Ni5Al6 (space group Immm, orthorhombic) was studied in PBEsol, where its B0 equals 155 GPa. CdGeI4 (space group C2/m) was studied in BEEF-vdW, where its B0 equals 11 GPa. Mo2Ag2CoAl3 (space group P4mm, tetragonal) was studied in HSE06 (remark: doubtful: the run may have ended in a false, metastable or unconverged electronic or spin state), where its B0 equals 126 GPa. Within PBEsol, Mn2SiSe4 (space group I-42m) is found to have a B0 of 30 GPa. antifluorite Rb2O (space group Fm-3m, cubic) was studied in AM05, where its B0 equals 24 GPa. Within PET-MAD-S 1.6 (machine-learned potential), ordered Sr0.5Ca0.5As2 (space group C2/m, monoclinic) is found to have a B0 of 52 GPa. Within SevenNet-l3i5 (machine-learned potential), WNiGa (space group Cmmm, orthorhombic) (remark: doubtful: it relaxed to a cell whose proportions differ from the given one's by over 8%) is found to have a B0 of 202 GPa. Cu3Mg (space group Pm-3m, cubic) (on the lattice of Cu3Ag) was studied in SevenNet-0 (machine-learned potential), where its B0 equals 93 GPa. Within MACE-MPA-0 (machine-learned potential), IrCoPbO6 (space group P-31c) is found to have a B0 of 78 GPa. anatase-type SnO2 was studied in SevenNet-0 (machine-learned potential), where its B0 equals 135 GPa. Measurements on SnO2 (P42/mnm) find a bulk modulus of 203 GPa (polycrystal, ultrasonic). Within PBEsol, BaPb3S4 (space group P4/mmm) (remark: doubtful: the cell is unstable against strain in DFT) is found to have a B0 of 55 GPa. SrScIr2Ga2 (space group P-3m1, trigonal) was studied in HSE06, where its B0 equals 85 GPa.